DFT results

In3GaP4 [Amm2], +1.12% shear strain between [100] and [010] by HSE06@PBE → calculated lowest direct bandgap 1.323 eV; vs experiment: In0.75Ga0.25P (P63mc): band gap = 1.6 eV (nanostructure, 10 K, photoluminescence assigned to band-to-band emission)
W3Re [Pm-3n], -4.5% biaxial strain in the (001) plane, other dimensions held by DFT-PBEsol → mean NN distance 2.482 Å, smallest first-neighbour distance of tungsten 2.380 Å, longest W–neighbour distance in the first coordination sphere 3.017 Å
rubidium fluoride [Fm-3m], on the lattice of CsF by MACE-MPA-0+D3(BJ) (machine-learned potential) → v_L (polycrystal) 2.527 km/s, shear sound speed (polycrystalline) 1.613 km/s, θ_D from the mean sound velocity 175.1 K; vs experiment: unstrained RbF (NaCl structure, Fm-3m): Debye temperature = 216 K (298 K, from Debye-Waller factors, X-ray/neutron diffraction or Mossbauer); unstrained RbF (rock salt, Fm-3m): longitudinal speed of sound = 3.416 km/s (295 K, Hill average of single-crystal constants, ultrasonic pulse), transverse speed of sound = 1.828 km/s (295 K, Hill average of single-crystal constants, ultrasonic pulse)
Na3Li2Cl5 [C2/m] by PBE0@PBE → calculated lowest direct bandgap 7.362 eV